DFT results

HfVC [P3m1, #156] was studied in DFT-PBE (remark: doubtful), where its average DOS within approximately ±0.2 eV of the Fermi level equals 0.970 states/eV per atom.
Within RPBE, InGa3Al2N6 [Cm, #8] (+2% uniaxial strain along [010], other dimensions held) is found to have a calculated energy gap of 1.9 eV.
Within rev-vdW-DF2, PbS [Cmcm] is found to have a V/N of 26 Å3/atom. In experiments on PbS (Fm-3m), the volume is 25.98 Å³/atom (200 K, diffraction).
Ti9Co4NiGe8 [Immm, #71] was studied in DFT-PBE, where its magnetization M equals 0.0 Bohr magnetons per atom.
Within revPBE+D3(BJ), Ga2AsSb [R3m, #160] (on the lattice of In2AsSb) (remark: doubtful) is found to have an average DOS within approximately ±0.2 eV of the Fermi level of 0.063 states/eV per atom.
In2GaAsSb2 [P3m1, #156] (at 3 GPa) was studied in RPBE (remark: without LO-TO splitting), where its top zone-centre optical mode equals 211 cm⁻¹.
Within DFT-PBE, YScAl2O6 [I-42m, #121] is found to have a formation enthalpy of -3.2 eV atom⁻¹.
A nanosheet of W2S3Se was studied in DFT (LDA), where its directional harmonic mean hole mass ⟨1/m_h*⟩⁻¹ equals 0.441 m_e.
Within DFT-PBE, Sn4GeSi3 [Pm] is found to have a lattice parameter a of 7.460 Å, a unit cell dimension b of 4.288 Å, a c-axis lattice parameter of 7.520 Å, a volumetric mass density of 4.624 g/cc, an average nearest-neighbor distance of 2.568 Å and a conventional-cell β of 109.5 deg.
A nanosheet of MgIn2Se4 was studied in DFT-r2SCAN, where its VBM depth below vacuum equals 5.6 eV.
HfTiS4 [P-3m1, #164] (+2.4% uniaxial strain along [0001]) was studied in optB88-vdW, where its V/N equals 21 Å3/atom.
Within vdW-DF, CoCu [P-6m2, #187] (+1.6% biaxial strain in the (10-10) plane) is found to have a magnetization M of 0.8 Bohr magnetons per atom.